* Ag2AlGaGeO6 (space group C2, monoclinic): GGA-PBEsol average volume per atom 12.3 Å^3/atom
* ordered Ga0.875Al0.125Te0.375Se0.625 (space group P3m1, trigonal), under biaxial strain of +1.5% in the (0001) plane: r²SCAN+D3(BJ) out-of-plane strain normal to (0001) -0.821 %
* BiCu2Ni6SbSn4 (space group P1, triclinic): GGA-PBEsol theoretical VBM–CBM gap 0.00 eV
* BaGe4O9 (space group P321), -1.6% biaxial strain in the (11-20) plane: r²SCAN frequency of the lowest Γ-point optical mode (negative values denote imaginary frequencies) 51.90 cm⁻¹, orientationally averaged electronic relative permittivity ε_r,∞ 3.255, static refractive index n(0) averaged over directions 1.804; vs experiment: unstrained BaGe4O9 (P321): refractive index 1.783 (at 589 nm, along c, polarizing microscope)